crystal & symmetry & measured & functional & birefringence δ & refractive index \\
\hline
ferruccite (NaBF4) & - & refractive index 1.301 (at 589 nm, least principal value) & r2SCAN, of the electrons alone & 0.007 & 1.331 \\
Hg2GeSe4 & I-4 & - & r2SCAN, of the electrons alone, at long wavelengths & 0.112 & 3.071 \\
beta-GaO(OH) & - & GaO(OH) (orthorhombic, Pnma): refractive index 1.84 (single value) & r2SCAN, of the electrons alone, at long wavelengths & 0.017 & 1.908 \\
CsBi2ClF6 & Imm2 & - & r2SCAN, of the electrons alone, at long wavelengths & 0.165 & 1.750 \\
Fr3BiBr6 & P42/m & - & r2SCAN, of the electrons alone & 0.007 & 1.860 \\
Na3SbS4 & I-43m & - & r2SCAN, of the electrons alone, at long wavelengths & 0.000 & 2.116 \\
NaBi(CO3)2 & C2/c & - & HSE06, of the electrons alone, at long wavelengths & 0.248 & 1.753 \\
monoclinic GaTe & C2/m & - & r2SCAN, of the electrons alone, at long wavelengths & 0.359 & 2.940 \\
Bi3Te2Cl10 & P-1 & - & r2SCAN, of the electrons alone, at long wavelengths & 0.161 & 2.176 \\
Na(NH3)I & P21/m & - & r2SCAN, of the electrons alone, at long wavelengths & 0.034 & 1.660 \\
LaBr4O2(ClO2) & Pc & - & r2SCAN, of the electrons alone & 0.548 & 2.156 \\
YTeCl & P21/m & - & r2SCAN, of the electrons alone & 0.399 & 2.140 \\
Cs2KYF6 & Fm-3m & - & HSE06, of the electrons alone, at long wavelengths & 0.000 & 1.430 \\
defect chalcopyrite CdGa2Te4 & I-4 & refractive index 3 (spectroscopic ellipsometry) & r2SCAN, of the electrons alone, at long wavelengths & 0.029 & 2.951 \\
NaTaO3 & R3c & - & r2SCAN, of the electrons alone, at long wavelengths & 0.001 & 2.150 \\